Calculated properties

CsLiGeF6 [P312], -3% biaxial strain in the (0001) plane by HISS -> theoretical E_gap 9.66 eV
O8SrTiV2 [P-3m1], cell parameters taken from SrHfV2O8 by r2SCAN0 -> theoretical E_gap 4.84 eV
HfN6Ti4Zr [P3m1] by optB88-vdW -> theoretical E_gap 0.00 eV
SrZrTeO6 [P312] by evGW0@r2SCAN -> theoretical E_gap 5.47 eV
ZrVCu [Imma], on the lattice of ZrVIr by BEEF-vdW -> theoretical E_gap 0.00 eV
BaSeO4 [I41/amd], on the lattice of SrSeO4 by DFT-PBEsol -> theoretical E_gap 4.29 eV
AgBHg2Se4 [I-4], -0.8% biaxial strain parallel to (001) by DFT-PBEsol -> theoretical E_gap 0.00 eV
CsCuK4O2S [P4/mmm] by r2SCAN+D3(BJ) -> theoretical E_gap 1.53 eV
TaV5N3 [Cm] by PBEsol+DMFT -> theoretical E_gap 0.00 eV
AsCuGa2S2 [I-4m2], +1% uniaxial strain parallel to [100] by DFT-HSE06 -> theoretical E_gap 1.08 eV
strontium zinc oxide [R-3m], -1% biaxial strain parallel to (10-10) by DD-RSH-CAM+SOC -> theoretical E_gap 5.57 eV; vs expt.: SrZnO2 (Pnma): band gap 3.95 eV (nanostructure, optical absorption edge)
Ca3Hf2O9Pb [P-3m1] by DFT-HSE06 -> theoretical E_gap 4.57 eV
Ba2Se3 [I4_1md] by HISS+SOC -> theoretical E_gap 1.99 eV
BeBrCl3Cu2 [Cm], -1.6% biaxial strain parallel to (010) by DFT-HSE06 -> theoretical E_gap 3.88 eV
ordered Sc0.5In0.5N [Cmmm] by DFT-HSE06 -> theoretical E_gap 2.21 eV
Bi2Ca [P2_1/m], cell parameters taken from CaSb2 by DFT-HSE06 -> theoretical E_gap 0.00 eV; vs expt.: unstrained Bi2Ca (Cmcm): band gap 0 eV (a metal, no gap)
CuGdO2 [P6_3/mmc], at p = 4.5 GPa by DD-r2SCANH -> theoretical E_gap 4.17 eV
Cu3Au-type Pd3Sn by SG4 -> theoretical E_gap 0.00 eV
CsRbSSb2Te3 [P1] by AM05 -> theoretical E_gap 1.23 eV
Au2K2SSe3 [Amm2] by r2SCAN+D3(BJ) -> theoretical E_gap 1.08 eV
Bi2CaO3S [Cm] by DFT-HSE06 -> theoretical E_gap 2.76 eV
Ba2Ag5LaSe5S [Cm] by DD-RSH-CAM+SOC -> theoretical E_gap 2.25 eV
Hf2O6Ti [C2/m] by DD-RSH-CAM -> theoretical E_gap 6.31 eV
tetragonal strontium carbide, -1.5% biaxial strain parallel to (001) by DFT-HSE06 -> theoretical E_gap 2.87 eV